Calculated properties

Formula	Symmetry	Case	Method	Remark	Result	experimental value
GeLaPRu2	I4mm	-	HSE	-	theoretical band gap 0.00 eV	-
FeIO6Sr	P312	Te_I defect, 1 of 6 replaced	PBEsol+DMFT	not the ground state	largest lasting moment of a d shell in the paramagnet 4.704 μB; largest instantaneous moment of a d shell 4.731 μB	-
SrMn2SiGe	Cmcm	-	GGA-PBEsol	doubtful: it relaxed to a cell whose proportions differ from the given one's by over 8%	energy of mixing from SrMn2Ge2 and SrMn2Si2 in the I4/mmm structure -0.044 meV/atom; Poisson's ratio (Hill average) 0.205; longitudinal speed of sound in a polycrystal 5.244 km/s; transverse speed of sound in a polycrystal 3.193 km/s; elastic Debye temperature 404.4 K	-
Mo2TaTi	P4mm	neutral Ti_Mo defect (8-fold site), 32-site supercell	r²SCAN	-	mean outward shift of the defect site's first shell of neighbours 0.030 Å; largest shift of a host atom 0.035 Å	-
Pt2Al3	P-3m1	-	r²SCAN+D3(BJ)	-	density of states within about 0.4 eV of the Fermi level 0.174 states/eV per atom	-
ordered Al1.5Ga0.5Se2Te0.5S0.5	Pm	-	r²SCAN	-	hole mass (harmonic mean over directions) 1.507 m_e; energy of mixing from Ga4Se4TeS and Al4Se4TeS in the Pmm2 structure 1.373 meV/atom	-
C3Hf2NTa2	Pmmm	neutral C_i defect, 32-atom cell, μi = μi(pure element)	GGA-PBEsol	-	formation energy 4.11 eV	-
Ba2CuPt	R3m	(11-20) surface, slab thickness = 4.4 Å	r²SCAN	-	density of states within about 0.2 eV of the Fermi level 0.876 states/eV per atom	-
PdTiZr	P4/nmm	-	PET-OMAD-S (machine-learned potential)	doubtful: it relaxed to a cell whose proportions differ from the given one's by over 8%	formation energy -0.48 eV/atom	-
CoRh2Sc4Zn	R-3m	Cu_Rh defect, 1 of 8 replaced	PET-OMat-S (machine-learned potential)	-	substitution energy 1.30 eV	-
Sc3Au2Cu	P4/mmm	(110) surface, 4.7 Å film	HSE12s	-	theoretical band gap 0.00 eV	-
NbSi6W2	I4/mmm	-	GGA-PBEsol	-	lowest optical phonon at the zone centre (negative if imaginary) 117.7 cm⁻¹	-
ordered Sn0.25Ge0.75Se0.125Te0.875	P1	neutral Sn_i defect, 32-site supercell	HSE	-	theoretical gap between filled and empty levels 0.000 eV	-
AgRb2S4Ta	Fddd	-	GGA-PBEsol	-	volume 28.9 Å³/atom	volume = 29.64 Å³/atom (diffraction)
Ag2AlS4Sb	P1	-	GGA-PBEsol	-	lattice constant a 5.426 Å; lattice constant b 5.734 Å; lattice constant c 6.500 Å	-
PdPt7Te12	Pm	-	r²SCAN	doubtful: it includes the strain energy of another functional's geometry	formation energy -0.40 eV/atom	-
AlNV2	R-3m	-	OFR2	-	density of states within about 0.2 eV of the Fermi level 1.028 states/eV per atom; mean Fermi velocity 2.394 10⁵ m/s	-
infinite-layer SrCuO2	P4/mmm	-	r²SCAN+SOC	-	density of states within about 0.4 eV of the Fermi level 0.177 states/eV per atom	-
GeP4RuSn3	P1	-	LDA	doubtful: it includes the strain energy of another functional's geometry	formation energy -0.14 eV/atom	-
As2BiCa4Mg2Sb	Cm	-	r²SCAN0	doubtful: it includes the strain energy of another functional's geometry	energy of mixing from Ca2MgAsSb and Ca2MgAsBi in the Cmc21 structure 0.681 meV/atom	-
FeCoNi	Pnma	(001) surface, 3.7 Å film	r²SCAN	-	work function 3.89 eV	-
GaS	R-3m	Hg substituting for Ga, 1 in 14	LDA	doubtful: it includes the strain energy of another functional's geometry	substitution energy 1.53 eV	-
Ti	P6/mmm	Sn_Ti defect (14-fold site), 1 of 36 replaced	r²SCAN	-	substitution energy -0.97 eV	-
TiNiCuAl	F-43m	-	r²SCAN	-	formation energy -0.51 eV/atom	-